Simulation summary

With DFT (PBEsol), we obtain for WO3 [Pm-3m, cubic] (under biaxial strain of +2.4% in the (111) plane) (remark: without LO-TO splitting) a highest-frequency Γ mode without LO–TO splitting of 576 cm-1.
Calculations on W3NbC4 [P-6m2, hexagonal] with revTPSS yield a calculated band gap Eg of 0.0 eV.
Calculations on SrPdH6 [R-3m] (-0.75% uniaxial strain along [0001]) with revPBE0 yield a calculated min. direct gap of 4.234 eV.
With M08-SO, we obtain for ordered LiIn0.5Ga0.5Se0.5Te1.5 [P1, triclinic] (under 6 GPa) a calculated min. direct gap of 2.996 eV.
When GaS (P63/mmc) is measured, the volume is 21.57 Å³/atom (diffraction). With DFT-LDA, we obtain for GaS [R-3m, rhombohedral] an atomic volume of 21 A^3/atom.
With PET-OMat-S (machine-learned potential), we obtain for V8NiPd2Pt [C2/m, monoclinic] a formation energy per atom of -0.2 eV/atom.
With DFT (r2SCAN), we obtain for SnGe2C [R3m, rhombohedral] ((0001) in-plane biaxial strain of +2%, no out-of-plane cell relaxation) a mean nearest-neighbour distance of 2.186 Å, a shortest bond length from Ge to its first coordination sphere of 2.004 Å and a maximum first-shell Ge–neighbour separation r_max of 2.657 Å.
Calculations on Nb2MoO8 [P1, triclinic] (under biaxial strain of +2.4% in the (001) plane) with EV93 yield a calculated min. direct gap of 2.801 eV.
With PET-OMat-S (machine-learned potential), we obtain for Ga3AlN3Sb [R3m, rhombohedral] an atomic volume of 15 A^3/atom.
Calculations on Co2Pt2Al [C2/m, monoclinic] with LDA (VWN) yield a calculated band gap Eg of 0.0 eV.
Calculations on YPt2Cu [I4/mmm] with DFT (r2SCAN) yield an in-plane ρ0 × λ (⊥ c) of 15.08 10⁻¹⁶ Ω m² and a ρλ product along [001] of 14.58 10⁻¹⁶ Ω m².
With MACE-MPA-0 (machine-learned potential), we obtain for Cs2ScO6Cl [Fm-3m, cubic] (remark: without LO-TO splitting) a highest-frequency Γ mode without LO–TO splitting of 300 cm-1.
With hybrid DFT (HSE06), we obtain for ZrTaSi2 [Pmc21, orthorhombic] a formation energy per atom of -0.7 eV/atom.
Calculations on LiYCu4 [F-43m, cubic] with DFT (r2SCAN) yield a mass per unit volume of 6.523 g/cc, a mean nearest-neighbour distance of 2.630 Å, a cell parameter a of 7.090 Å and a Li-site bond length averaged over the 16 nearest neighbours of 2.970 Å.
With AM05, we obtain for Ca4O3 [P-43m, cubic] an atomic volume of 21 A^3/atom.
Calculations on Sr2As2O2Te3 [C2/m, monoclinic] with DFT (r2SCAN) yield an atomic volume of 26 A^3/atom.